First-principles data

PET-OMat-S+D3(BJ) (machine-learned potential) predicts that KLuS2 [R-3m] (+3% biaxial strain in the (10-10) plane) has a cell volume per atom of 25.1 Å³/atom. In experiments on unstrained KLuS2 (R-3m), the volume is 24.61 Å³/atom (301 K, diffraction).
r2SCAN meta-GGA gives NiPt2TiSi4 [Pm] (under biaxial strain of +2% in the (010) plane) a DOS near E_F (about ±0.2 eV) of 0.549 states/eV per atom.
revPBE gives AgNb [P4/nmm] (under biaxial strain of +1% in the (001) plane) a calculated E_g of 0.00 eV.
LDA (VWN) predicts that boron nitride [Fmm2] (ε_[100] = +2.4%, uniaxial) has a hole conductivity effective mass (directional harmonic mean) of 0.929 m₀.